First-principles data

1. Li4H (R-3m): r²SCAN r2SCAN plasma frequency 5.50 eV, line resistivity at 8 nm linewidth and 300 K (square cross-section, r2SCAN) 21.3 μΩ cm, r2SCAN electron-phonon resistivity at 77 K in the Ziman approximation 1.41 μΩ cm, phonon-limited (1/ρ)(dρ/dT) at room temperature from r2SCAN 0.412 % per K, Drude relaxation time at room temperature (r2SCAN) 12.3 fs, ρ_max/ρ_min over crystal directions in r2SCAN 2.72
2. Ba1 Ir2 P2 (I4/mmm): r²SCAN r2SCAN plasma frequency 4.33 eV, line resistivity at 8 nm linewidth and 300 K (square cross-section, r2SCAN) 52.0 μΩ cm, r2SCAN electron-phonon resistivity at 77 K in the Ziman approximation 6.08 μΩ cm, phonon-limited TCR at room temperature 0.37 % per K, Drude relaxation time at room temperature (r2SCAN) 7.0 fs, ρ_max/ρ_min over crystal directions in r2SCAN 1.12
3. Sb3 Si1 Zr2 (P-4m2): r²SCAN r2SCAN plasma frequency 3.38 eV, line resistivity at 8 nm linewidth and 300 K (square cross-section, r2SCAN) 46.8 μΩ cm, r2SCAN electron-phonon resistivity at 77 K in the Ziman approximation 4.68 μΩ cm, phonon-limited (1/ρ)(dρ/dT) at room temperature from r2SCAN 0.36 % per K, Drude relaxation time at room temperature (r2SCAN) 14.3 fs, ρ_max/ρ_min over crystal directions in r2SCAN 5.8
4. Au1 Tl2 (I4/mcm): r²SCAN r2SCAN plasma frequency 5.25 eV, line resistivity at 8 nm linewidth and 300 K (square cross-section, r2SCAN) 59.6 μΩ cm, r2SCAN electron-phonon resistivity at 77 K in the Ziman approximation 11.38 μΩ cm, phonon-limited (1/ρ)(dρ/dT) at room temperature from r2SCAN 0.34 % per K, Drude relaxation time at room temperature (r2SCAN) 3.9 fs, ρ_max/ρ_min over crystal directions 1.40
5. Au5 Ca1 (F-43m): r²SCAN r2SCAN plasma frequency 4.53 eV, r2SCAN electron-phonon resistivity at 77 K in the Ziman approximation 7.45 μΩ cm, phonon-limited (1/ρ)(dρ/dT) at room temperature from r2SCAN 0.34 % per K, electron momentum relaxation time at room temperature (Drude model) 7.7 fs, ρ_max/ρ_min over crystal directions in r2SCAN 1, lowest principal value of ρ_e-ph at room temperature from the r2SCAN functional 31.14 μΩ cm
6. Ga5 Lu3 Ni1 (P-62m): r²SCAN r2SCAN plasma frequency 3.04 eV, r2SCAN electron-phonon resistivity at 77 K in the Ziman approximation 4.51 μΩ cm, phonon-limited (1/ρ)(dρ/dT) at room temperature from r2SCAN 0.36 % per K, Drude relaxation time at room temperature (r2SCAN) 18.9 fs, ρ_max/ρ_min over crystal directions in r2SCAN 1.16, lowest principal value of ρ_e-ph at room temperature from the r2SCAN functional 25.28 μΩ cm
7. Hf1 Ni2 Sb1 (P6₃/mmc): r²SCAN r2SCAN plasma frequency 3.39 eV, line resistivity at 8 nm linewidth and 300 K (square cross-section, r2SCAN) 53.0 μΩ cm, r2SCAN electron-phonon resistivity at 77 K in the Ziman approximation 8.39 μΩ cm, phonon-limited (1/ρ)(dρ/dT) at room temperature from r2SCAN 0.35 % per K, Drude relaxation time at room temperature (r2SCAN) 8.9 fs, ρ_max/ρ_min over crystal directions 3.05
8. inverse perovskite Lu₃InN: r²SCAN r2SCAN plasma frequency 3.38 eV, line resistivity at 8 nm linewidth and 300 K (square cross-section, r2SCAN) 51.9 μΩ cm, r2SCAN electron-phonon resistivity at 77 K in the Ziman approximation 3.73 μΩ cm, phonon-limited (1/ρ)(dρ/dT) at room temperature from r2SCAN 0.38 % per K, electron momentum relaxation time at room temperature (Drude model) 18.7 fs, ρ_max/ρ_min over crystal directions in r2SCAN 1
9. Co1 O2 Pt1 (R-3m): r²SCAN r2SCAN plasma frequency 4.81 eV, line resistivity at 8 nm linewidth and 300 K (square cross-section, r2SCAN) 8.1 μΩ cm, phonon contribution to the electrical resistivity at 77 K (Ziman formula) 0.65 μΩ cm, phonon-limited (1/ρ)(dρ/dT) at room temperature from r2SCAN 0.36 % per K, Drude relaxation time at room temperature (r2SCAN) 55.8 fs, ρ_max/ρ_min over crystal directions in r2SCAN 1427.48
10. Li1 Sn3 (I4/mmm): r²SCAN r2SCAN plasma frequency 6.74 eV, line resistivity at 8 nm linewidth and 300 K (square cross-section, r2SCAN) 40.7 μΩ cm, r2SCAN electron-phonon resistivity at 77 K in the Ziman approximation 7.67 μΩ cm, phonon-limited (1/ρ)(dρ/dT) at room temperature from r2SCAN 0.34 % per K, Drude relaxation time at room temperature (r2SCAN) 3.2 fs, ρ_max/ρ_min over crystal directions 1.10
11. Rh4 Tc1 (R-3m): r²SCAN r2SCAN plasma frequency 7.84 eV, line resistivity at 8 nm linewidth and 300 K (square cross-section, r2SCAN) 11.8 μΩ cm, r2SCAN electron-phonon resistivity at 77 K in the Ziman approximation 1.30 μΩ cm, phonon-limited (1/ρ)(dρ/dT) at room temperature from r2SCAN 0.37 % per K, Drude relaxation time at room temperature (r2SCAN) 7.9 fs, ρ_max/ρ_min over crystal directions 2.51
12. Ca2 N1 (R-3m): r²SCAN r2SCAN plasma frequency 2.82 eV, line resistivity at 8 nm linewidth and 300 K (square cross-section, r2SCAN) 26.2 μΩ cm, r2SCAN electron-phonon resistivity at 77 K in the Ziman approximation 0.88 μΩ cm, phonon-limited (1/ρ)(dρ/dT) at room temperature from r2SCAN 0.41 % per K, Drude relaxation time at room temperature (r2SCAN) 62.8 fs, ρ_max/ρ_min over crystal directions 21.39 [lab value: plasma energy 2.78 eV (Drude-Lorentz fit to reflectivity)]
13. Th2Sb2AsS (Pmma): r²SCAN r2SCAN plasma frequency 4.67 eV, line resistivity at 8 nm linewidth and 300 K (square cross-section, r2SCAN) 14.2 μΩ cm, r2SCAN electron-phonon resistivity at 77 K in the Ziman approximation 2.59 μΩ cm, phonon-limited (1/ρ)(dρ/dT) at room temperature from r2SCAN 0.35 % per K, Drude relaxation time at room temperature (r2SCAN) 15.2 fs, ρ_max/ρ_min over crystal directions 26.86
14. Ag2 Ca1 (Imma): r²SCAN r2SCAN plasma frequency 5.26 eV, line resistivity at 8 nm linewidth and 300 K (square cross-section, r2SCAN) 17.3 μΩ cm, r2SCAN electron-phonon resistivity at 77 K in the Ziman approximation 1.58 μΩ cm, phonon-limited (1/ρ)(dρ/dT) at room temperature from r2SCAN 0.35 % per K, Drude relaxation time at room temperature (r2SCAN) 22.9 fs, ρ_max/ρ_min over crystal directions in r2SCAN 1.82
15. La1 Mg1 Pd1 (P-62m): r²SCAN r2SCAN plasma frequency 3.07 eV, line resistivity at 8 nm linewidth and 300 K (square cross-section, r2SCAN) 58.1 μΩ cm, r2SCAN electron-phonon resistivity at 77 K in the Ziman approximation 13.64 μΩ cm, phonon-limited TCR at room temperature 0.345 % per K, Drude relaxation time at room temperature (r2SCAN) 7.9 fs, ρ_max/ρ_min over crystal directions in r2SCAN 1.64
16. C15 LaRh₂: r²SCAN r2SCAN plasma frequency 3.66 eV, line resistivity at 8 nm linewidth and 300 K (square cross-section, r2SCAN) 52.5 μΩ cm, r2SCAN electron-phonon resistivity at 77 K in the Ziman approximation 5.30 μΩ cm, phonon-limited (1/ρ)(dρ/dT) at room temperature from r2SCAN 0.349 % per K, Drude relaxation time at room temperature (r2SCAN) 13.2 fs, ρ_max/ρ_min over crystal directions in r2SCAN 1
17. shandite-type Pd₃Pb₂Se₂: r²SCAN r2SCAN plasma frequency 2.07 eV, r2SCAN electron-phonon resistivity at 77 K in the Ziman approximation 28.01 μΩ cm, phonon-limited (1/ρ)(dρ/dT) at room temperature from r2SCAN 0.34 % per K, electron momentum relaxation time at room temperature (Drude model) 9.0 fs, ρ_max/ρ_min over crystal directions in r2SCAN 1.17, lowest principal value of ρ_e-ph at room temperature from the r2SCAN functional 115.16 μΩ cm
18. Mg3Rh2Hg (P4/mmm): r²SCAN r2SCAN plasma frequency 5.21 eV, line resistivity at 8 nm linewidth and 300 K (square cross-section, r2SCAN) 20.8 μΩ cm, r2SCAN electron-phonon resistivity at 77 K in the Ziman approximation 1.43 μΩ cm, phonon-limited TCR at room temperature 0.35 % per K, Drude relaxation time at room temperature (r2SCAN) 23.7 fs, ρ_max/ρ_min over crystal directions in r2SCAN 1.39
19. Al2 La1 Si2 (P-3m1): r²SCAN r2SCAN plasma frequency 4.36 eV, line resistivity at 8 nm linewidth and 300 K (square cross-section, r2SCAN) 26.6 μΩ cm, r2SCAN electron-phonon resistivity at 77 K in the Ziman approximation 2.78 μΩ cm, phonon-limited (1/ρ)(dρ/dT) at room temperature from r2SCAN 0.38 % per K, Drude relaxation time at room temperature (r2SCAN) 12.6 fs, ρ_max/ρ_min over crystal directions 5.97
20. La4 Si1 Te3 (I4/mmm): r²SCAN r2SCAN plasma frequency 3.52 eV, line resistivity at 8 nm linewidth and 300 K (square cross-section, r2SCAN) 44.9 μΩ cm, r2SCAN electron-phonon resistivity at 77 K in the Ziman approximation 5.46 μΩ cm, phonon-limited TCR at room temperature 0.35 % per K, Drude relaxation time at room temperature (r2SCAN) 13.4 fs, ρ_max/ρ_min over crystal directions in r2SCAN 1.41
21. H2 In1 Ti2 (I4/mmm): r²SCAN r2SCAN plasma frequency 3.78 eV, line resistivity at 8 nm linewidth and 300 K (square cross-section, r2SCAN) 29.4 μΩ cm, r2SCAN electron-phonon resistivity at 77 K in the Ziman approximation 3.09 μΩ cm, phonon-limited (1/ρ)(dρ/dT) at room temperature from r2SCAN 0.384 % per K, electron momentum relaxation time at room temperature (Drude model) 13.2 fs, ρ_max/ρ_min over crystal directions in r2SCAN 4.99
22. H3 Li1 Ni1 (Pm-3m): r²SCAN r2SCAN plasma frequency 6.27 eV, line resistivity at 8 nm linewidth and 300 K (square cross-section, r2SCAN) 8.2 μΩ cm, phonon contribution to the electrical resistivity at 77 K (Ziman formula) 0.12 μΩ cm, phonon-limited (1/ρ)(dρ/dT) at room temperature from r2SCAN 0.67 % per K, Drude relaxation time at room temperature (r2SCAN) 34.6 fs, ρ_max/ρ_min over crystal directions in r2SCAN 1
23. cubic Laves phase NaAu₂: r²SCAN r2SCAN plasma frequency 5.81 eV, r2SCAN electron-phonon resistivity at 77 K in the Ziman approximation 2.44 μΩ cm, phonon-limited (1/ρ)(dρ/dT) at room temperature from r2SCAN 0.34 % per K, Drude relaxation time at room temperature (r2SCAN) 13.3 fs, ρ_max/ρ_min over crystal directions in r2SCAN 1, lowest principal value of ρ_e-ph at room temperature from the r2SCAN functional 10.88 μΩ cm
24. Au3 Th1 (P6₃/mmc): r²SCAN r2SCAN plasma frequency 4.41 eV, line resistivity at 8 nm linewidth and 300 K (square cross-section, r2SCAN) 44.3 μΩ cm, r2SCAN electron-phonon resistivity at 77 K in the Ziman approximation 10.40 μΩ cm, phonon-limited (1/ρ)(dρ/dT) at room temperature from r2SCAN 0.34 % per K, Drude relaxation time at room temperature (r2SCAN) 5.7 fs, ρ_max/ρ_min over crystal directions 1.61
25. I2 La1 (I4/mmm): r²SCAN r2SCAN plasma frequency 2.35 eV, line resistivity at 8 nm linewidth and 300 K (square cross-section, r2SCAN) 59.5 μΩ cm, r2SCAN electron-phonon resistivity at 77 K in the Ziman approximation 13.95 μΩ cm, phonon-limited (1/ρ)(dρ/dT) at room temperature from r2SCAN 0.34 % per K, Drude relaxation time at room temperature (r2SCAN) 13.4 fs, ρ_max/ρ_min over crystal directions 24.33
26. N1 Zr2 (P4₂/mnm): r²SCAN r2SCAN plasma frequency 3.98 eV, line resistivity at 8 nm linewidth and 300 K (square cross-section, r2SCAN) 22.3 μΩ cm, r2SCAN electron-phonon resistivity at 77 K in the Ziman approximation 2.71 μΩ cm, phonon-limited (1/ρ)(dρ/dT) at room temperature from r2SCAN 0.42 % per K, Drude relaxation time at room temperature (r2SCAN) 11.2 fs, ρ_max/ρ_min over crystal directions 2.82
27. Cu1 La1 Sb2 (P4/nmm): r²SCAN r2SCAN plasma frequency 4.76 eV, line resistivity at 8 nm linewidth and 300 K (square cross-section, r2SCAN) 51.2 μΩ cm, r2SCAN electron-phonon resistivity at 77 K in the Ziman approximation 8.82 μΩ cm, phonon-limited (1/ρ)(dρ/dT) at room temperature from r2SCAN 0.34 % per K, Drude relaxation time at room temperature (r2SCAN) 5.2 fs, ρ_max/ρ_min over crystal directions 11.72
28. NaBa(BH4)2 (R-3m): r²SCAN r2SCAN plasma frequency 2.87 eV, line resistivity at 8 nm linewidth and 300 K (square cross-section, r2SCAN) 107.6 μΩ cm, r2SCAN electron-phonon resistivity at 77 K in the Ziman approximation 22.51 μΩ cm, phonon-limited (1/ρ)(dρ/dT) at room temperature from r2SCAN 0.38 % per K, Drude relaxation time at room temperature (r2SCAN) 4.9 fs, ρ_max/ρ_min over crystal directions in r2SCAN 5.06
29. Be1 Si1 Sr1 (P-6m2): r²SCAN r2SCAN plasma frequency 2.52 eV, line resistivity at 8 nm linewidth and 300 K (square cross-section, r2SCAN) 72.5 μΩ cm, r2SCAN electron-phonon resistivity at 77 K in the Ziman approximation 5.10 μΩ cm, phonon-limited (1/ρ)(dρ/dT) at room temperature from r2SCAN 0.43 % per K, Drude relaxation time at room temperature (r2SCAN) 14.4 fs, ρ_max/ρ_min over crystal directions 2.25
30. C4 U1 Zr3 (I4/mmm): r²SCAN r2SCAN plasma frequency 3.76 eV, line resistivity at 8 nm linewidth and 300 K (square cross-section, r2SCAN) 26.2 μΩ cm, r2SCAN electron-phonon resistivity at 77 K in the Ziman approximation 1.11 μΩ cm, phonon-limited (1/ρ)(dρ/dT) at room temperature from r2SCAN 0.48 % per K, Drude relaxation time at room temperature (r2SCAN) 18.1 fs, ρ_max/ρ_min over crystal directions in r2SCAN 2.28
31. Hg1 Pd2 Te3 (P-3m1): r²SCAN r2SCAN plasma frequency 2.49 eV, line resistivity at 8 nm linewidth and 300 K (square cross-section, r2SCAN) 109.8 μΩ cm, phonon contribution to the electrical resistivity at 77 K (Ziman formula) 14.27 μΩ cm, phonon-limited (1/ρ)(dρ/dT) at room temperature from r2SCAN 0.342 % per K, Drude relaxation time at room temperature (r2SCAN) 12.1 fs, ρ_max/ρ_min over crystal directions in r2SCAN 1.1
32. Cu2 Li1 P2 Y1 (P-3m1): r²SCAN r2SCAN plasma frequency 1.82 eV, line resistivity at 8 nm linewidth and 300 K (square cross-section, r2SCAN) 157.1 μΩ cm, r2SCAN electron-phonon resistivity at 77 K in the Ziman approximation 6.07 μΩ cm, phonon-limited (1/ρ)(dρ/dT) at room temperature from r2SCAN 0.37 % per K, Drude relaxation time at room temperature (r2SCAN) 38.5 fs, ρ_max/ρ_min over crystal directions in r2SCAN 1.06